{"compound": "Pd2SnSb", "space_group": "P-6m2", "system": "(10-10) slab", "method": "RPBE", "remark": "on the Sn side of (10−10), next to Pd and Sn", "DFT-RPBE energy of side-by-side O2 dissociation products [eV]": -2.35}
{"compound": "CuHg12Cd11O24", "space_group": "C2/m", "method": "r2SCAN", "remark": "the magnetic order is undecided", "largest local moment [Bohr magnetons]": 0.67, "magnetization [T]": 0.02, "energetic preference for ferromagnetism over the lowest-lying alternative ordering [meV per magnetic atom]": 0.0}
{"compound": "Ba7HfN6", "space_group": "Pbcn", "method": "r²SCAN+rVV10", "net spin moment [Bohr magnetons per atom]": 0.0}
{"compound": "AlTi15O32", "space_group": "P-4m2", "method": "r²SCANh", "V/N [A^3/atom]": 11}
{"compound": "Y5S7", "space_group": "C2/m", "method": "r2SCAN", "modulus of elasticity in shear [GPa]": 41, "Young's modulus [GPa]": 105}
{"compound": "Pr12Ni6Bi", "space_group": "Im-3", "method": "r²SCAN+rVV10", "bulk elastic modulus [GPa]": 48}
{"compound": "orthorhombic PdSi", "method": "r2SCAN", "V/N [A^3/atom]": 15, "observed": "volume 14.65 Å³/atom (diffraction)"}
{"compound": "BeSe", "space_group": "P63/mmc", "method": "r2SCAN", "bulk elastic modulus [GPa]": 93, "observed": "BeSe (zinc blende (B3), F-43m): bulk modulus 92.2 GPa (powder, 300 K)"}
{"compound": "Mn3SiO4F2", "space_group": "Pnma", "method": "r²SCAN+U", "V/N [A^3/atom]": 12}
{"compound": "U8NbSb8Te7", "space_group": "I4mm", "method": "r²SCAN+rVV10", "formation energy [eV/atom]": -0.7}
{"compound": "chalcopyrite MgGeP2", "method": "r²SCAN with spin-orbit coupling", "Rashba character of the spin texture around the conduction band minimum in r²SCAN [%]": 0.00, "single-axis share of the spin texture at the conduction band minimum in r²SCAN [%]": 50, "overall single-axis fraction of the CBM spin texture (r2SCAN) [%]": 50, "valley splitting energy at the top of the valence band with the r2SCAN meta-GGA [meV]": 0.000}
{"compound": "TiNbOs", "space_group": "Cmcm", "system": "(101) surface", "method": "r2SCAN", "vacuum work function [eV]": 3.9}